F1 In2 N3 Zn2 [P-4m2]
functional: HSE06
calculated minimum direct energy gap: 1.30 eV

Ca1 Cu1 F1 Te1 [P4/nmm]
functional: r²SCAN
calculated minimum direct energy gap: 2.26 eV

As1 Cu1 Yb1 [P63/mmc]
functional: HSE06
calculated minimum direct energy gap: 0.95 eV

SnI4 [P-43m]
functional: HSE06
calculated minimum direct energy gap: 1.43 eV
experiment: SnI4 (Pa-3): optical gap 2.6 eV (film, UV-vis absorption)

wadeite-type K2TiSi3O9
functional: HSE06
calculated minimum direct energy gap: 5.18 eV

RaBaS2 [R-3m]
functional: HSE06
calculated minimum direct energy gap: 3.30 eV

NaCl-type BaO
functional: HSE06
calculated minimum direct energy gap: 3.30 eV
density: 6.02 g/cm³
experiment: smallest direct gap 3.98 eV (NaCl type, single crystal, 2 K, direct gap at X point), density 6.09 g/cm³ (halite, calculated from molar volume)

As1 Au1 K2 [Cmcm]
functional: HSE06
calculated minimum direct energy gap: 1.58 eV

NaLiI2 [Pna21]
functional: r2SCAN+rVV10
calculated minimum direct energy gap: 4.49 eV

BeGaBO4 [I-4]
functional: HSE06
calculated minimum direct energy gap: 6.74 eV
density: 4.17 g/cm³
energy above the lowest-energy combination of other phases: 7 meV atom⁻¹

Cs1 S3 Sc1 [P21/c]
functional: HSE06
calculated minimum direct energy gap: 3.23 eV

B2 Cl1 K3 O10 Si3 [C2]
functional: HSE06
calculated minimum direct energy gap: 6.68 eV

Bi1 O8 P2 Sm1 [P21]
functional: HSE06
remark: 4f levels left out
calculated minimum direct energy gap: 6.17 eV

Ba1 O3 Ti1 [Cmc21]
functional: HSE06
calculated minimum direct energy gap: 3.54 eV
experiment: Ba1 O3 Ti1 (tetragonal, P4mm): smallest direct gap 3.05 eV (single crystal, 298 K, from k^2 extrapolation, optical absorption edge)

C2 Cs2 N7 Na3 [P1]
functional: r²SCAN
calculated minimum direct energy gap: 3.68 eV

Cu4 Hf1 S4 [I-42m]
functional: HSE06
calculated minimum direct energy gap: 2.97 eV
calculated band-gap energy (incl. SOC): 2.85 eV